DFT results

formula  symmetry  system  theory  remark  result  measured
In$_{4}$AlSb$_{5}$  No. 119  (100) face, 4.6 Å thick  DFT (LDA)  -  electron affinity 3.99 eV  -
HfPd$_{5}$Al  No. 123  cadmium substituting for palladium (CdPd) (12-fold site), 1 of 20 replaced  PET-MAD-S 1.6 (machine-learned potential)  -  substitution energy 0.97 eV  -
HZn2BO4  P21  -  DFT-HSE06  -  calculated widest gap near the Fermi level 4.981 eV; calculated gap between filled and empty levels 4.981 eV  band gap 5.33 eV (powder, 295 K, diffuse reflectance)
Nb4Pt  Fmmm  (100) surface, 6.9 Å film  SevenNet-l3i5 (machine-learned potential)  -  surface energy 1.90 J/m2  -
TiCuAl$_{6}$  No. 123  -  AM05  -  density of states within about 0.4 eV of the Fermi level 0.514 states/eV per atom  -
Cd$_{2}$Hg$_{2}$SiGeSe$_{8}$  No. 5  -  DFT-PBEsol  -  longitudinal speed of sound in a polycrystal 3.064 km/s; transverse speed of sound in a polycrystal 1.688 km/s; elastic Debye temperature 189.8 K  -
RaWF$_{6}$  No. 166  (11-20) face, 11.4 Å thick  DFT-r2SCAN  doubtful: the smearing may have much effect on the result  electron affinity 3.75 eV  -
Ga2AlP3  Pm  Cd substituting for Al (site 1 of 2), 1 in 4  SCAN+rVV10  doubtful: it includes the strain energy of another functional's geometry  substitution energy 2.27 eV  -